formula, symmetry, system, theory, result, experiment
BaCrO4(110), I41/amd, slab thickness = 8.3 Å, HSE12, calculated direct band gap 4.469 eV, bulk BaCrO4 (Pnma): optical gap 2.63 eV (at an unstated temperature)
AlBInP3, P3m1, -, DFT-HSE06, calculated direct band gap 0.893 eV, -
Ca2O4Si(001), C2/c, slab thickness = 14.9 Å, WC, calculated direct band gap 4.063 eV, -
Se5Sn, C2/m, "atomically thin sheet, thickness of 4 layers", rVV10, calculated direct band gap 0.535 eV, -
RhSnTe(100), P21/c, slab thickness = 11.8 Å, HISS+SOC, calculated direct band gap 0.681 eV, -
Ge2Lu2O7(110), C2/m, slab thickness = 5.4 Å, HLE16, calculated direct band gap 4.652 eV, -
Ca2N3Nb(001), C2/c, slab thickness = 10.5 Å, DFT-HSE06, calculated direct band gap 2.620 eV, -
OI-HfO2(010), -, slab thickness = 15.0 Å, DFT-r2SCAN, calculated direct band gap 4.408 eV, bulk HfO2 (phase not stated): smallest direct gap 5.9 eV
wolframite InNbO4(001), -, slab thickness = 7.7 Å, DFT-r2SCAN, calculated direct band gap 3.174 eV, -
RbAuS2, P4/mbm, -, DFT-HSE06, calculated direct band gap 2.645 eV, -
SSn, P212121, -, HISS, calculated direct band gap 1.970 eV, "SSn (orthorhombic, Pnma): smallest direct gap 1.3 eV (approximate)"
AsBa2BiHg(100), Cmc21, slab thickness = 4.8 Å, HSE12, calculated direct band gap 1.264 eV, -
CsRbO, R3m, "(11-20) surface, 8.2 Å film", DFT-r2SCAN, calculated direct band gap 0.957 eV, -
BaMoO4(001), P21/m, slab thickness = 14.9 Å, HISS+SOC, calculated direct band gap 6.431 eV, "bulk BaMoO4 (scheelite, I41/a): optical gap 4.3 eV (powder, solid-state synthesis at 900 C, crystallite size 154 nm, UV-Vis absorption)"
O4SrW, -, "(010) thin film, ≈12-Å-thick layer, indices in the ordered crystal's lattice basis", DFT-HSE06, calculated direct band gap 5.416 eV, -
BiSbSeTe2, R-3m, "atomically thin sheet, thickness of 3 layers", HSE06+D3(BJ), calculated direct band gap 0.707 eV; harmonic mean of the directional hole effective masses 1.290 m₀, -